Simulation summary

compound, space group, system, theory, remark, result, experimental value
BiCa3Na3Sb2, "P-62m, hexagonal", -, HSE12s, -, calculated electronic band gap 1.11 eV, -
chalcopyrite CuGaS2, I-42d, "Li substituting for Ga, 1 in 8", r2SCAN, -, substitution energy 0.23 eV, -
BaO4Sr, "Pmmm, orthorhombic", -, r2SCAN, -, V/N 16.9 Å³/atom, -
AgGaPd2 (110) surface, "P4/mmm, tetragonal", 6.2-Å-thick slab, HSE12s, doubtful: it includes the strain energy of another functional's geometry, surface energy γ 1.02 J/m², -
AsSc2 (100) surface, "P4/nmm, tetragonal", 11.8-Å-thick slab, HSE06, -, D(E) averaged from about 0.2 eV below to about 0.2 eV above EF 0.772 states/eV per atom, -
NiSe4Y5, "I4/m, tetragonal", "substitutional bromine impurity at the selenium site, 1 of 12 replaced", PET-OMat-S (machine-learned potential), -, substitution energy 1.17 eV, -
CdMn2Br6, P-31m, "sheet, 1 layer", HISS, -, highest spin magnetic moment among all atomic sites 4.696 μ_B, -
PdPb2, I4/mcm, -, MACE-MPA-0 (machine-learned potential), -, single-crystal elastic constant C44 15.28 GPa; Poisson's ratio (Hill) 0.367; isotropic aggregate VP 2.681 km s⁻¹; shear sound speed (polycrystalline) 1.228 km s⁻¹; Debye temperature from elastic constants 142.3 K, "Debye temperature = 152 K (calorimetric, low-temperature specific heat)"
GeNi3S4, "I-42m, tetragonal", "substitutional aluminum impurity at the nickel site (site 1 of 2), 1 of 12 replaced", PBEsol+DMFT, -, max. long-lived d moment (PM state) 0.286 μ_B; largest instantaneous d-shell magnetic moment 1.064 μ_B, -
MgSb2Sr2 (100) surface, "Cmc2_1, orthorhombic", 9.5-Å-thick slab, HSE06, -, mean nearest-neighbor separation 2.984 Å; distance between the top and bottom atomic planes of the slab 7.571 Å; shortest interatomic distance 2.773 Å, -
Mo4S4Se3Te, "P1, triclinic", "substitutional arsenic impurity at the sulfur site (site 1 of 4), 1 of 8 replaced", optPBE-vdW, -, calculated ε(lowest unoccupied) − ε(highest occupied) 0.000 eV, -
Ni4UZn, "F-43m, cubic", "substitutional copper impurity at the zinc site, 1 of 4 replaced", r²SCAN+SOC, -, D(E) averaged from about 0.4 eV below to about 0.4 eV above EF 1.173 states/eV per atom, -
BrClI10Mn4, "Imm2, orthorhombic", -, r²SCAN+rVV10, -, D(E) averaged from about 0.4 eV below to about 0.4 eV above EF 0.658 states/eV per atom; spin polarisation near the Fermi level 79.05 %; highest spin magnetic moment among all atomic sites 4.061 μ_B, -
BiRuSc2 (110) surface, "P4/mmm, tetragonal", 9.2-Å-thick slab, r2SCAN, -, E_vac − EF 4.05 eV, -
MoNbP3Ta, "Cm, monoclinic", -, r2SCAN, -, shortest interatomic distance 2.479 Å, -
AlN, "R3m, rhombohedral", "substitutional carbon impurity at the nitrogen site (site 2 of 5), 1 of 35 replaced", r2SCAN, -, total spin moment per cell 1 μ_B; highest spin magnetic moment among all atomic sites 0.423 μ_B, -
Fe2La2O3S2 (100) surface, "I4/mmm, tetragonal", 5.9-Å-thick slab, PBEsol, -, D(E) averaged from about 0.2 eV below to about 0.2 eV above EF 0.457 states/eV per atom; spin polarisation near the Fermi level -77.05 %; highest spin magnetic moment among all atomic sites 3.136 μ_B, -
BGa7In2N10, "P1, triclinic", -, MS0, doubtful: it includes the strain energy of another functional's geometry, enthalpy of mixing ΔH_mix from the Cm end members InGa4N5 and InB4N5 49.83 meV/atom, -
B2Ir, "Pmmn, orthorhombic", -, vdW-DF2, -, D(E) averaged from about 0.4 eV below to about 0.4 eV above EF 0.278 states/eV per atom, -
Sr3Zn2Sn2, Immm, "neutral Sr vacancy (12-fold site), 35-atom cell", r²SCAN+SOC, -, D(E) averaged from about 0.4 eV below to about 0.4 eV above EF 0.485 states/eV per atom, -
CoTcCl6, P-31m, "neutral Tc-on-Cl antisite, 24-atom cell", MGGAC, -, highest spin magnetic moment among all atomic sites 2.708 μ_B, -
Hf4TiZn5, P4/mmm, "(110) surface, 4.6 Å film", PBEsol, -, calculated electronic band gap 0.00 eV, -
AuCuO2, "P6_3/mmc, hexagonal", -, HSE06, -, calculated electronic band gap 0.00 eV, -
Pb2SSeSnTe, "Cm, monoclinic", -, HSE06, -, enthalpy of mixing ΔH_mix from the P3m1 end members Pb2SnSTe2 and Pb2SnSSe2 10.79 meV/atom, -